Relaxed structures from a DFT study of interstitial P in HfZrO4 (Cmmm)

They can include metastable forms and reference structures, such as a clean host or a free molecule. Learned potentials proposed many of the starting structures, and made any amorphous part.

A periodic cell (Hf12O48PZr12, charge -4, atomic moments summing to 0.7 μB), relaxed in r2SCAN:
73
Lattice="6.855 -6.8707 0 -6.855 -6.8707 0 0 0 -9.7154" pbc="T T T"
O -1.275 -10.235 -9.656
O 4.752 -6.922 -9.658
Hf -3.343 -3.46 -9.714
O -2.133 -6.793 -9.631
O -1.245 -3.49 -9.632
O 0.079 -12.396 -8.095
Zr 0.092 -10.274 -8.094
O -3.426 -8.96 -8.095
O 3.465 -9.008 -8.094
O 0.012 -8.149 -8.095
Zr -3.555 -6.859 -8.095
Zr 3.386 -6.883 -8.094
O 0.074 -5.507 -8.095
O -3.452 -4.779 -8.094
O 3.398 -4.761 -8.094
Zr 0.18 -3.426 -8.095
O 0.048 -1.325 -8.095
O -2.133 -6.795 -6.557
O -1.245 -3.491 -6.558
Hf -3.32 -10.285 -6.462
O -1.275 -10.234 -6.531
O 4.752 -6.922 -6.532
Hf 6.797 -6.871 -6.463
Hf -0.035 -6.825 -6.476
Hf -3.344 -3.46 -6.472
O 1.432 -10.204 -6.438
O 2.046 -6.952 -6.437
O -4.789 -6.905 -6.411
O 1.41 -3.379 -6.411
O -0.117 -12.332 -5.041
O 3.863 -9.064 -4.969
O -0.385 -8.092 -4.97
O 3.597 -4.826 -5.044
Zr -3.348 -6.998 -4.854
O 0.018 -5.474 -4.884
O -3.397 -4.812 -4.883
Zr -0.037 -3.288 -4.854
Zr 0.082 -10.164 -4.768
O -3.399 -9.065 -4.804
Zr 3.396 -6.99 -4.769
O 0.02 -1.22 -4.804
Hf 0.123 -13.284 -3.237
O 1.21 -11.242 -3.236
O -1.393 -10.423 -3.238
P 1.737 -8.574 -3.235
O -4.714 -6.92 -3.236
O -2.047 -6.77 -3.238
Hf 0.061 -6.721 -3.238
O 4.87 -6.74 -3.236
O 2.276 -5.908 -3.237
Hf 3.352 -3.876 -3.237
Hf -3.45 -3.565 -3.235
O -1.334 -3.516 -3.237
O 1.334 -3.367 -3.237
Zr 0.079 -10.165 -1.705
O -3.398 -9.066 -1.669
Zr 3.396 -6.991 -1.705
O 0.018 -1.221 -1.67
Zr -3.343 -6.999 -1.619
O 0.017 -5.475 -1.591
O -3.396 -4.813 -1.589
Zr -0.036 -3.288 -1.621
O 3.859 -9.066 -1.504
O -0.393 -8.094 -1.503
O -0.118 -12.331 -1.432
O 3.597 -4.825 -1.431
O -4.788 -6.907 -0.064
O 1.41 -3.382 -0.064
Hf -3.32 -10.285 -0.011
O 1.431 -10.204 -0.036
O 2.046 -6.952 -0.035
Hf 6.797 -6.871 -0.011
Hf -0.034 -6.827 -0.002
